Hf-Ir-Be compound HfIr2Be [#225]; DFT (r2SCAN); theoretical density 16.40 g/cc; formation energy with respect to competing phases 182 meV per atom; cohesive energy of the solid 6.87 eV per atom; total density of states (TDOS) at EF 0.05 per eV per atom
BaCo2S4 [I4/m]; DFT (r2SCAN); maximum on-site magnetic moment 2.28 Bohr magnetons; magnetization 0.15 T; min(E_non-FM) − EFM -169 meV per magnetic atom
thorium iron boride ThFe3B2 [#191]; DFT (r2SCAN); formation energy per atom -0.1 eV per atom
Na3Al(BO3)2 [P-3]; DFT (r2SCAN); mean atomic volume 10 Å^3/atom
Sn2P2Se6 (tin selenohypodiphosphate) [#148]; optB86b-vdW; theoretical minimum vertical gap of the isolated monolayer minus its band gap 0.31 eV; IP of the freestanding monolayer 5.45 eV; work function difference ΔΦ between the two faces of a free-standing layer 0.00 eV; theoretical bulk-to-monolayer band-gap widening 0.34 eV; isolated-layer net areal moment density m/A 0 μB per nm²
BiSb(BO3)2 [Pc]; r2SCAN with spin-orbit coupling; valence-band-edge spin splitting calculated with r²SCAN 78 meV; valence-band-edge Rashba constant calculated with r²SCAN 0.26 eV Å; fraction of the valence-band-edge spin texture along a single axis (r2SCAN) 80 %; overall uniaxial spin fraction at the valence band maximum in r²SCAN 80 %; r²SCAN spin-splitting energy ΔE at the CBM 170 meV
lead manganese oxide PbMn4O5 [#166]; r2SCAN with spin-orbit coupling, self-consistent; magnetic anisotropy energy density K calculated self-consistently with r²SCAN -1.70 MJ/m³; MAE per magnetic atom (r2SCAN, self-consistent) -0.321 meV
BaSn3 [P63/mmc]; DFT (PBE); theoretical density 6.32 g/cc; formation energy with respect to competing phases -18 meV per atom; cohesive energy of the solid 3.32 eV per atom; total density of states (TDOS) at EF 0.43 per eV per atom
potassium chromium chloride KCrCl3 [#72]; r2SCAN+U; magnetic moment per atom 0.8 μ_B/atom
tungsten beryllium silicide WBeSi [#63]; DFT (r2SCAN); formation energy per atom -0.1 eV per atom
alpha-molybdenum disilicide [#139]; DFT (r2SCAN); modulus of elasticity in shear 196 GPa; modulus of elasticity 454 GPa [experiment: shear modulus 162.9 GPa (tetragonal, 298 K, about 95% dense, 5.966 g/cc), Young's modulus 407 GPa (ceramic, 5% porosity)]
barium strontium hafnium oxide BaSrHf2O6 [#121]; hybrid DFT (HSE06); theoretical band-gap energy 5.5 eV
europium magnesium antimonide EuMg2Sb2 [#164]; DFT (PBE); maximum on-site magnetic moment 6.87 Bohr magnetons; magnetization 0.55 T; spin polarization ratio at the Fermi energy (absolute value) 99 %; min(E_non-FM) − EFM 1 meV per magnetic atom [experiment: saturation moment per atom 1.4 μB (trigonal CaAl2Si2-type, single crystal, in a saturating field, 1.8 K, isothermal magnetization up to 5.5 T)]
Ag2RuO2(AsO4) [P-1]; hybrid DFT (HSE06); HSE06 band gap 2.18 eV
lithium silver niobium oxide Li2AgNbO4 [#121]; hybrid DFT (HSE06); theoretical band-gap energy 3.7 eV
sulvanite Cu3NbSe4 [P-43m]; r2SCANh; theoretical minimum direct band gap 2.66 eV; theoretical density 5.44 g/cc; formation energy with respect to competing phases -116 meV per atom [experiment: smallest direct gap 2.45 eV (powder, optical absorption)]
orthorhombic lithium manganese(III) oxide; DFT (PBE); magnetic moment per atom 0.0 μ_B/atom
CsYTe2 [R-3m]; hybrid DFT (HSE06); theoretical minimum direct band gap 2.75 eV
sodium dysprosium titanium oxide NaDyTi2O6 [#44]; DFT (r2SCAN) (remark: 4f moments left out); magnetic moment per atom 0.0 μ_B/atom
CsCu3O12Si4 [#12]; DFT (r2SCAN) (remark: the magnetic order is undecided); maximum on-site magnetic moment 0.83 Bohr magnetons; magnetization 0.18 T; spin polarization ratio at the Fermi energy (absolute value) 100 %; min(E_non-FM) − EFM 0.0 meV per magnetic atom
thallium tin fluoride Tl3SnF5 [#63]; DFT (r2SCAN); magnetic moment per atom 0.0 μ_B/atom
dysprosium copper sulfide DyCuS2 [#166]; rev-vdW-DF2 (remark: 4f moments left out); magnetic moment per atom 0.0 μ_B/atom
Tl2Pt3S4 [P2/m]; r2SCAN+rVV10; mean atomic volume 21 Å^3/atom
Br2EuHO [#11]; DFT (r2SCAN); formation energy per atom -1.9 eV per atom